Computed values

cubic ZnAg$_3$ [Pm$\bar{3}$m, No. 221]
functional: WC
density of states within about 0.4 eV of the Fermi level: 0.277 states/eV per atom

BiSb3Te6 [Cm], sheet, 2 layers
functional: PBE+D3(BJ)
mean distance to the nearest neighbour: 3.027 Å
height between the outermost atoms: 17.53 Å
mean spacing of the layers: 10.08 Å

Mg4CdHgZn2S8 [Cm]
functional: PET-MAD-S 1.6 (machine-learned potential)
formation energy: -1.21 eV per atom

orthorhombic WTaO$_4$ [Cmmm, No. 65], (1 0 0) facet, 3.5 Å thick layer
functional: DFT-PBE
density of states within about 0.2 eV of the Fermi level: 0.634 states/eV per atom

monoclinic ZrHfO$_4$ [Pc, No. 7]
functional: DFT (LDA)
calculated smallest direct gap: 4.156 eV

orthorhombic TiSiO$_4$ [Cmmm, No. 65]
functional: DFT-PBE
transverse speed of sound in a polycrystal: 5.910 km/s
elastic Debye temperature: 926.3 K

B-Ta$_2$O$_5$
functional: DFT-r2SCAN
calculated smallest direct gap: 3.791 eV
expt.: Ta2O5 (Amm2): band gap = 4.0 eV (powder, diffuse reflectance)

hcp Ag [P63/mmc], (10-10) surface, 4.9 Å film
functional: DFT-PBEsol
mean distance to the nearest neighbour: 2.818 Å
distance between the film's outermost nuclei: 3.075 Å
shortest distance between two atoms: 2.818 Å